Computed values

| formula | space group | case | functional | remark | result | experiment |
|---|---|---|---|---|---|---|
| tetragonal Fe₅Pt₂PdNi₂ | P4/mmm | (110) surface, film 3.7 angstroms in thickness | r²SCAN | doubtful: it includes the strain energy of another functional's geometry | surface energy 2.2 J/m2 | - |
| trigonal Cd₂Zn₂S₃Te | P3m1 | - | HISS | - | calculated gap between filled and empty levels 0.816 eV | - |
| rhombohedral TlIn₂WO₃F₃ | R3 | - | PBEsol | - | median energy of the optical transitions 4.740 eV; hole mass (harmonic mean over directions) 1.111 m_e | - |
| hexagonal Ti₃Cr₂Si₃ | P6₃/mcm | - | WC | doubtful: the average over energy may be far from the value at the Fermi level itself, and can even change the other way | density of states within about 0.4 eV of the Fermi level 0.798 states/eV per atom | - |
| monoclinic Ba₂GeP₂ | P2₁/c | B_{Ge} center, site fraction 1/8 | r2SCAN+D3(BJ)-ATM | - | net spin moment of the cell 1 μB; largest spin moment on one atom 0.086 μB | - |
| TiPdZnAl | F-43m | neutral Al vacancy, 32-atom cell | SCAN+rVV10 | - | density of states within about 0.4 eV of the Fermi level 0.393 states/eV per atom | - |
| tetragonal ScCoBN | P4/nmm | (100) surface, film 9.9 angstroms in thickness | LDA | - | density of states within about 0.2 eV of the Fermi level 0.474 states/eV per atom | - |
| cubic PuPt₅ | F-43m | Ni_{Pt} center (6-fold site), site fraction 1/20 | PBEsol | not the ground state | substitution energy 0.0 eV | - |
| orthorhombic Y₂ScTi₃Pt₃ | Amm2 | - | HSE06 | - | density of states within about 0.4 eV of the Fermi level 0.600 states/eV per atom | - |
| Hf6GeAs2 | P31m | - | HSE06 | - | density of states within about 0.4 eV of the Fermi level 0.293 states/eV per atom | - |
| orthorhombic RuB₂ | Pmmn | Pt_{Ru} center, site fraction 1/8 | AM05 | - | density of states within about 0.4 eV of the Fermi level 0.336 states/eV per atom | - |
| LuO2 | C2/m | As substituting for O (next to 1 O), 1 in 16 | PBEsol | - | net spin moment of the cell 1 μB; largest spin moment on one atom 0.144 μB | - |
| monoclinic NbSn₂S₄Se₂ | C2/m | - | r²SCAN | - | density of states within about 0.4 eV of the Fermi level 0.288 states/eV per atom | - |
| trigonal PdNiIn₃ | P-3m1 | (10-10) surface, film 7.7 angstroms in thickness | HSE06 | doubtful: it includes the strain energy of another functional's geometry | surface energy 1.2 J/m2 | - |
| tetragonal Zr₄FeNi | I422 | Cu_{Fe} center, site fraction 1/4 | HSE06 | - | density of states within about 0.4 eV of the Fermi level 0.746 states/eV per atom | - |
| trigonal Pt₅Cu₇ | P3m1 | Li_{Cu} center (site 6 of 7), Li doping level: 14.3% | r2SCAN+SOC | - | density of states within about 0.4 eV of the Fermi level 0.447 states/eV per atom | - |
| Co3Ga2Al | P4/mmm | - | PBEsol | - | density of states within about 0.4 eV of the Fermi level 0.584 states/eV per atom | - |
| WC-type RuB | - | Ag_{Ru} center, site fraction 1/18 | r²SCAN | doubtful | substitution energy 3.7 eV | - |
| Cd3Zn2Te5 | Cm | - | HSE06 | - | calculated band gap 1.7 eV | Zn0.40Cd0.60Te (alloy, F-43m): band gap = 1.84 eV (film, 4.5 K, exciton photoluminescence plus binding energy) |
| orthorhombic Ti₄Pd₂Si₃Ge | Amm2 | - | PET-OMAD-S (machine-learned potential) | - | volume 15 Å³/atom | - |
| L21 NbRu₂Al | - | Pb_{Ru} center, site fraction 1/16 | vdW-DF-cx | - | density of states within about 0.4 eV of the Fermi level 0.397 states/eV per atom | - |
| orthorhombic Ru₃Rh₂CoAl₆ | Immm | (001) surface, film 12.5 angstroms in thickness | r²SCAN | - | density of states within about 0.2 eV of the Fermi level 0.397 states/eV per atom | - |
| tetragonal FeRh₄ | I4/mmm | Os_{Fe} center, site fraction 1/5 | r²SCAN | not the ground state | density of states within about 0.4 eV of the Fermi level 1.165 states/eV per atom; spin polarisation near the Fermi level 0.40 %; net spin moment of the cell 13.5 μB; largest spin moment on one atom 3.215 μB | - |
| AuSn5Sb4 | I4/mmm | (100) surface, 6.4 Å film | HISS | doubtful | work function 4.6 eV | - |